Simulation summary

formula; symmetry; functional; remark; result; experiment
ullmannite-type NiSbSe; -; DFT-r2SCAN; -; "share of sunlight that a flat surface absorbs 46 %; transmittance of daylight through a film 200 nm thick 0.0 %"; -
tetragonal NaSrBiI2; P4/nmm, #129; DFT-r2SCAN; -; "width of the clear window above the lowest plasmon 0.62 eV; width of the hyperbolic range of photon energy 1.85 eV; chroma C* 51; lightness L* 58; redness a* 37; yellowness b* 35"; -
orthorhombic NaPb2NdS4; Cmmm, #65; DFT-HSE06; 4f levels left out; calculated band gap 1.44 eV; -
orthorhombic CdCrS2; I2_12_12_1, #24; DFT-HSE06; -; calculated least direct gap 1.62 eV; -
rhombohedral Li2Ca5Hf10N16; R-3m, #166; r2SCAN+rVV10; -; "least plasma energy over polarisations 0.07 eV; share of sunlight that a flat surface absorbs 57 %; plasmonic quality −ε1/ε2 at 633 nm 0.00; reflectance at 633 nm 18 %; transmittance of daylight through a film 10 nm thick 88 %; contrast of the reflectance between polarisations at 633 nm 35 points"; -
rhombohedral SnAs2Te3I2; R-3m, #166; DFT-HSE06; -; calculated least direct gap 0.90 eV; -
Nb2CSb2; R-3m; vdW-DF-cx; -; magnetic moment 0.00 μB per atom; -
Ca4Al4Si4H3; P3m1; DFT-r2SCAN; -; volume 18.4 Å³ per atom; -
LiAuAl; P63/mmc; DFT-r2SCAN; -; "density 8.15 g/cm³; energy above competing phases -6 meV/atom; cohesive energy 3.41 eV/atom; states at Fermi level 0.27 per eV per atom"; -
LiNbTe2; P63/mmc; DFT-r2SCAN; -; static dielectric constant 19.3; -
CsPbF3; R3m; r2SCAN+rVV10; -; volume 21.8 Å³ per atom; CsPbF3 (Pm-3m): volume = 22.12 Å³/atom (diffraction)
TcOF5; Pna21; r2SCAN+rVV10; -; formation energy -2.00 eV per atom; -
RhSCl; F-43m; DFT-r2SCAN; -; "density 4.47 g/cm³; energy above competing phases 6 meV/atom; cohesive energy 3.98 eV/atom"; -
tetragonal LiCa2ScO4; I4/mmm, #139; DFT-r2SCAN; -; calculated band gap 4.11 eV; -
orthorhombic K6PdTe2; Immm, #71; r2SCAN, of the electrons alone; -; "birefringence 0.066; refractive index 1.992"; -
orthorhombic Er2AlSi2; Immm, #71; PBEsol, Reuss's bound at 300 K; -; Reuss bulk modulus at 300 K by PBEsol 94 GPa; -
tetragonal BaCd2Bi2; I4/mmm, #139; r2SCAN+rVV10; -; volume 32.1 Å³ per atom; -
tetragonal ordered Na0.5Li1.5AuIn; P-4m2, #115; DFT-r2SCAN; -; "least plasma energy over polarisations 6.49 eV; share of sunlight that a flat surface absorbs 21 %; plasmonic quality −ε1/ε2 at 633 nm 3.60; reflectance at 633 nm 87 %; transmittance of daylight through a film 10 nm thick 63 %"; -
monoclinic NaAlSi3O8; Pc, #7; DFT-r2SCAN; -; "electronic permittivity 2.31; lowest optical vibration 38 cm⁻¹; highest vibration at Γ, with the longitudinal shift 1211 cm⁻¹"; -
cubic Rh2AlSi; Fm-3m, #225; DFT-r2SCAN; -; "width of the hyperbolic range of photon energy 0.00 eV; chroma C* 5; lightness L* 68; redness a* 4; yellowness b* 4; least plasma energy over polarisations 5.39 eV"; -
monoclinic mercury oxide; C2/c, #15; DFT-HSE06; -; calculated least direct gap 2.50 eV; -
NiPdAs; P-62m; DFT-r2SCAN; -; "density 9.64 g/cm³; energy above competing phases 27 meV/atom; cohesive energy 4.18 eV/atom; states at Fermi level 0.62 per eV per atom"; NiPdAs (majakite): density = 10.5 g/cm³ (calculated from cell, X-ray)
zinc-blende palladium hydride; -; DFT-PBEsol; -; "logarithmic mean energy of the phonons that couple 19.7 meV; product of λ and the phonons' mean square energy 1462 meV²"; -
tetragonal PbTh2N2; I4/mmm, #139; DFT-r2SCAN; -; magnetic moment 0.00 μB per atom; -